With VASP (PBEsol, Makov-Payne), we obtain for three-coordinated O vacancy next to Si and Sr dopants in ZrO2 (Δμ(O) = −3 eV) a lattice relaxation energy for the first electron of 1.17 eV, an E_opt of the first trapped electron of 1.34 eV, an effective electron correlation energy U of -0.563 eV and a binding energy (BE) of 2.63 eV. Calculations on BaBiO2I (P4/nmm) with r2SCAN+rVV10 yield a net magnetic moment μ of 0.0 μ_B/atom. With our DFT code (r2SCAN), we obtain for +0.8%-strained cubic SiC(111) with its carbon face fully functionalized by equal numbers of CH3 groups, CN groups and H atoms an electron affinity energy of 6.14 eV. With r2SCAN+rVV10, we obtain for EuCd2As2 (P-3m1) (remark: the magnetic order is undecided) a max. atomic moment of 6.85 Bohr magnetons, a magnetization of 0.66 T, an unsigned degree of spin polarisation at EF of 61 % and a ferromagnetic stabilization energy relative to the lowest competing magnetic order of 2 meV per magnetic atom. As measured, it has a saturation moment per atom of 1.42 μB (trigonal layered, in a saturating field, 2 K, SQUID magnetisation). With HSE06 hybrid DFT, we obtain for PdAu2TiO6 (C2/m) a computed band gap of 2.7 eV. With r2SCAN meta-GGA, we obtain for TaPd2 (Immm) a mass density of 14.03 g/cm^3, a decomposition energy (negative if stable) of -11 meV/atom, a cohesive energy of 5.84 eV per atom and a density of states at the Fermi level of 0.57 per eV per atom. With our DFT code (PBEsol), we obtain for HfO2: the (−111) surface of monoclinic HfO2 with 2 F and 1 H added, structure a11802 an energy referenced to the starting point of -0.47 eV. With r2SCAN meta-GGA, we obtain for TmGaO3 (P-3c1) a mass density of 8.04 g/cm^3 and a decomposition energy (negative if stable) of 18 meV/atom. Calculations on ⅔ CH3 + ⅓ I on Si(111) at +3% strain with DFT (PBEsol) (remark: counted from the hydrogen-terminated face) yield a surface stress change Δτ of -0.261 N/m. Calculations on Dy5Pd2Tl (I4/mcm) with r2SCAN meta-GGA yield a V/N of 26 Å^3/atom. With r2SCAN meta-GGA, we obtain for Ti6N2H (P-31m) an E_form of -1.0 eV per atom. Calculations on LaScSi (I4/mmm) with r2SCAN meta-GGA yield a max. atomic moment of 0.25 Bohr magnetons, a magnetization of 0.15 T and an unsigned degree of spin polarisation at EF of 60 %. Calculations on danburite (CaSi2B2O8) with r2SCAN meta-GGA yield a net magnetic moment μ of 0.0 μ_B/atom. Calculations on AgCoS2 (R3m) with r2SCAN+rVV10 yield a V/N of 16 Å^3/atom. With r2SCAN meta-GGA, we obtain for Ba2Ca2Hf2O7(O2) (P21) a mass density of 6.32 g/cm^3, a decomposition energy (negative if stable) of 99 meV/atom and a cohesive energy of 6.30 eV per atom. With r2SCAN with spin-orbit coupling, we obtain for TlAsSe2 (P21) a VBM spin splitting (r2SCAN) of 39 meV, a Rashba parameter at the VBM (r2SCAN) of 0.93 eV Å, a fraction of the valence-band-edge spin texture along a single axis (r2SCAN) of 100 %, a r2SCAN overall share of valence-band-edge spins along a single axis of 100 % and a spin splitting at the bottom of the conduction band with the r2SCAN meta-GGA of 55 meV. Calculations on the (0 0 1) BaMgGe surface (P4/nmm) with r2SCAN meta-GGA yield a specific surface energy of 0.3 J/m². With r2SCAN meta-GGA, we obtain for PbTaF7 (P-1) an E_form of -3.2 eV per atom. Calculations on CuInSe2 with 30% CuGaSe2, doped with 10^20.4 cm⁻³ Zn, grown at 900 °C with anion share 1 and copper share 1 with VASP (PBEsol with hybrid band edges) (remark: a lower limit) yield a log10 concentration at the solubility limit (at./cm³) of 21.50. Calculations on Ra3ScPo2S3 (P4/nmm) with r2SCAN+rVV10 yield a V/N of 35 Å^3/atom. With our DFT code (PBEsol), we obtain for Si: the Si(001) surface with 4 O and 1 H added, structure a54b88 an energy referenced to the starting point of -7.24 eV. Calculations on SrAuSi (I-4m2) with r2SCAN meta-GGA yield a net magnetic moment μ of 0.0 μ_B/atom. Calculations on the (0001) V6Au2Al2C3 surface (P-3m1) with r2SCAN meta-GGA yield a work function Φ of 4.6 eV. Calculations on a cubic GaN crystal with 10^16 magnesium atoms per cubic centimeter, grown at 1100 °C and anion share 1 in a hydrogen ambient of 10^0 bar and subsequently heat-treated at 1000 °C with VASP (PBEsol with hybrid band edges) (remark: hydrogen from H2 or its compound with the anion, whichever gives it the lower chemical potential) yield an acceptor level above the valence band maximum of 0.127 eV. Calculations on Ge:P (70 nm, 4×10¹⁹ cm⁻³) on Ge:In (1×10¹⁶ cm⁻³) annealed for 600 s at 680 °C with VASP (LDA) yield an active surface doping concentration of 3.35 10¹⁹ cm⁻³. With r2SCAN meta-GGA, we obtain for Th2RuPtSb4 (P-4m2) an E_form of -0.7 eV per atom. With learned potential, on a structure that it relaxed and DFT didn't, we obtain for the (1 1 0) HfNbC2 surface (P4/mmm) a machine-learning force field (MLFF) adsorption energy ΔE_ads of H at a geometry relaxed only with the MLFF of 0.05 eV. Calculations on BaP3 (C2/m) with r2SCAN+rVV10 yield a computed band gap of 0.8 eV. With r2SCAN meta-GGA, we obtain for Ti2Pt2In (P4/mbm) a V/N of 17 Å^3/atom. With r2SCAN+rVV10, we obtain for Hg2ScTaO6 (R-3) an E_form of -2.2 eV per atom. Calculations on OsSi4P4 (P1) with HSE06 hybrid DFT yield a computed Eg^dir of 2.57 eV. Calculations on Y2AsO2 (Cmce) with HSE06 hybrid DFT yield a computed band gap of 1.2 eV.